Calculated properties

With HSE06 hybrid DFT, we obtain for Cr4InNiSe8 (space group F-43m) (+1.5% uniaxial strain along [001]) (remark: doubtful) a total magnetic moment per atom of 0.78 μ_B/atom.
Calculations on Ti6PtAl2 (space group P-62m) with TASK yield a near-Fermi-level density of states (DOS, window half-width ≈ 0.2 eV) of 0.796 states/eV per atom.
Calculations on CaO6Pb2Ti (space group F-43m) with EV93 yield a theoretical smallest valence-to-conduction band gap at the same k-point of 2.279 eV.
With DFT (PBEsol), we obtain for Co5MoPt6 (space group Immm) a longest Mo–neighbour distance in the first coordination sphere of 2.674 Å.
With HSE06 hybrid DFT, we obtain for CdHg2MgSe4 (space group R3m) (R3m order with 40% unlike pairs) a theoretical bandgap energy of 0.83 eV.
Calculations on BaPb (space group P-1) (on the lattice of BaGa) with HSE06 hybrid DFT yield a theoretical bandgap energy of 0.00 eV.
Calculations on GeTe (space group Pmma) with rev-vdW-DF2 yield a reflectivity at 589 nm of 31.49 %, a refractive index at 589 nm of 3.401, an extinction coefficient at 589 nm of 0.698, a refractive index at 193 nm of 1.220 and an extinction coefficient at 193 nm of 1.871. Measurements on GeTe (distorted rock-salt, R3m) find a refractive index of 6 (electronic part, low-frequency (long-wavelength) limit).
With DFT (PBEsol), we obtain for LiScSe2 (space group P3m1) an elastic tensor component C44 of -0.03 GPa.
With r2SCAN meta-GGA, we obtain for Hf4MnRh3 (space group P4/mmm) (+2.4% uniaxial strain along [110]) a theoretical bandgap energy of 0.00 eV.
With HSE06+D3, we obtain for C5H4F2OS2 (space group C2/c) (+1.5% biaxial strain in the (100) plane) a lattice parameter along the a axis of 13.78 Å, a length of lattice vector b of 7.914 Å, a c-axis length of 7.430 Å, a density of 1.599 g cm⁻³, an average nearest-neighbour interatomic distance of 1.281 Å and a d_min(H–first shell) of 1.087 Å.
Calculations on CdPb3S3Se (space group R3m) with SevenNet-l3i5 (machine-learned potential) yield a mean atomic volume of 26.1 Å³/atom.
With SevenNet-l3i5 (machine-learned potential), we obtain for Al5Sb3Se3 (space group Pmm2) a lowest optical-branch frequency at the BZ center (negative for an imaginary mode) of 36.74 cm-1.
With PET-OMAD-S (machine-learned potential), we obtain for CdPb4Te5 (space group I4/mmm) (-1% biaxial strain in the (001) plane) a mean atomic volume of 31.6 Å³/atom.
With HSE06+D3(BJ), we obtain for C16H11ClO (space group P1) a theoretical bandgap energy of 3.05 eV.
With HSE06 hybrid DFT, we obtain for Hf3B2 (space group P4/mbm) a near-Fermi-level density of states (DOS, window half-width ≈ 0.2 eV) of 0.758 states/eV per atom, a Hill-averaged shear modulus G_H of 94.15 GPa, a Hill-averaged Young's modulus of 237.6 GPa, an elastic tensor component C11 of 273.0 GPa, an elastic tensor component C12 of 127.5 GPa and an elastic tensor component C13 of 111.8 GPa.
With r2SCAN+rVV10, we obtain for C4N5Te3 (space group P-1) (at 4.5 GPa) a mean atomic volume of 13.9 Å³/atom.
With DFT (PBEsol), we obtain for Fe3HfSb2Ti (space group R3m) a hole effective mass (harmonic mean over directions) of 0.642 m₀ and a median energy of optical transitions of 2.043 eV.
With GFN1-xTB (tight binding), we obtain for Al5As6Ga (space group Pmm2) (+1.2% biaxial strain in the (001) plane) a mean atomic volume of 22.2 Å³/atom.
With BEEF-vdW, we obtain for InNi2Sn3 (space group Pn-3m) a near-Fermi-level density of states (DOS, window half-width ≈ 0.4 eV) of 0.351 states/eV per atom.
With GW (G0W0 from HSE06), we obtain for AsB4Ga2In2P7 (space group P1) (P1 order with 25% unlike pairs) a theoretical smallest valence-to-conduction band gap at the same k-point of 0.882 eV.
With HSE06 hybrid DFT, we obtain for C2In2TiV3 (space group P3m1) a mean atomic volume of 13.4 Å³/atom.
With r2SCAN meta-GGA, we obtain for Co7In (space group Fm-3m) a density of 9.056 g cm⁻³, an average nearest-neighbour interatomic distance of 2.576 Å, a lattice parameter along the a axis of 7.286 Å and a mean distance between the cobalt site and the 12 closest atoms of 2.576 Å.
Calculations on Se2Si (space group Ibam) (+1.5% uniaxial strain along [100]) with HSE06+D3 yield a mean atomic volume of 30.1 Å³/atom. Measurements on unstrained Se2Si (Ibam) find a volume of 28.25 Å³/atom (diffraction).
Calculations on Mo2InGaO8 (space group Imm2) (at 5 GPa) with WC yield a near-Fermi-level density of states (DOS, window half-width ≈ 0.4 eV) of 0.367 states/eV per atom, an electron spin polarization in an energy window around E_F of 36.11 % and a largest on-site spin moment of 0.988 Bohr magnetons.